DFT results

N₂W (P-6m2, No. 187), -1% uniaxial strain parallel to [1-100] by PBEsol => cell volume per atom 9.4 Å3/atom [experimental value: unstrained N2W (R-3m): volume = 13.18 Å³/atom (diffraction)]
Cs2CuSbBr6 (P4/mmm) by PET-OMAD-S (machine-learned potential) => wavenumber of the lowest-lying optical phonon at the Brillouin zone centre (negative if imaginary) -60.36 cm⁻¹
C₂RuTa (P4/mmm, No. 123) by LDA => net magnetic moment μ 0.00 μ_B/atom
NbO₅Ta (I4mm, No. 107) by PBEsol => E_f -2.69 eV atom⁻¹
TaPbS2 (P63/mmc) by SCAN (remark: doubtful) => density of electronic states g(E) within roughly 0.2 eV on either side of the Fermi level 0.362 states/eV per atom
GaInMn₂Ni₄ (R-3m, No. 166), -3.6% uniaxial strain parallel to [1-100] by PET-OMat-S (machine-learned potential) => cell volume per atom 12.9 Å3/atom
Ca3InMnO6 (C2/c) by PBE+U => E_f -2.68 eV atom⁻¹
cubic BaO₃Zr (Pm-3m, No. 221) by PBE => ε(0) 72.4 [experimental value: static permittivity = 36 (cubic perovskite, ceramic, 300 K, dielectric spectroscopy)]
Mo₃S₃Te₅W (Pm, No. 6), P = 1 GPa by GLLB-SC => harmonic mean of the directional hole effective masses 2.363 m_0
HfO₈Ti₃ (Pmmm, No. 47) by PBE => cell volume per atom 9.8 Å3/atom
HfO₈Si₂Ti (Pm, No. 6) by PBE => minimum distance from Ti to its nearest neighbors 1.914 angstrom, largest Ti–ligand distance in the first coordination shell 2.045 angstrom
In2Ga2Se3Te (P3m1) by r²SCAN+D3(BJ) (remark: doubtful: it includes the strain energy of another functional's geometry) => E_f -0.59 eV atom⁻¹
Mn3AuZn4 (Cmmm) by SevenNet-l3i5 (machine-learned potential) => wavenumber of the lowest-lying optical phonon at the Brillouin zone centre (negative if imaginary) 49.56 cm⁻¹
ClITl₂, sheet, +6% in-plane biaxial strain by HSE06@PBE => calculated VBM–CBM gap 3.33 eV
Al₂O₅Si (Cmcm, No. 63) by PBEsol+D3 (remark: doubtful: it includes the strain energy of another functional's geometry) => energy per atom referenced to the Pnnm structure 53.76 meV atom⁻¹
CGe₂SnTi₂ (P3m1, No. 156) by r²SCAN+rVV10 (remark: doubtful: it includes the strain energy of another functional's geometry) => E_f 0.20 eV atom⁻¹
O₆Pb₂SnTi (P4/mmm, No. 123), P = 4 GPa by SCAN => calculated smallest valence-to-conduction band gap at the same k-point 2.812 eV
CaO₆SrTi₂ (P4/mmm, No. 123) by SevenNet-l3i5 (machine-learned potential) => cell volume per atom 12.0 Å3/atom
Ge3SiC2 (P3m1) by rev-vdW-DF2 => density of electronic states g(E) within roughly 0.2 eV on either side of the Fermi level 0.297 states/eV per atom
Li₂O₃Si (Cmc2₁, No. 36), biaxially strained by -3.6% in the (001) plane by PBE0@PBE => calculated smallest valence-to-conduction band gap at the same k-point 8.473 eV
InP (P6₃mc, No. 186), P = 10 GPa by PBE (remark: without LO-TO splitting) => highest optical phonon frequency at Γ 372 cm⁻¹ [experimental value: InP (zinc blende (B3), F-43m) at ambient pressure: highest zone-centre phonon = 306.9 cm⁻¹ (confocal micro-Raman)]
Nb₂O₈TiV (Cm, No. 8), biaxially strained by -0.8% in the (001) plane by PBE => net magnetic moment μ 0.18 μ_B/atom
GaTe (R3m) by LDA => E_f -0.31 eV atom⁻¹ [experimental value: GaTe (C2/m): formation enthalpy = -0.40421 eV/atom (298 K, calorimetry)]
O₂Sn (Imma, No. 74) by revPBE+D3(BJ) => cell volume per atom 21.5 Å3/atom [experimental value: O2Sn (P42/mnm): volume = 11.92 Å³/atom (diffraction)]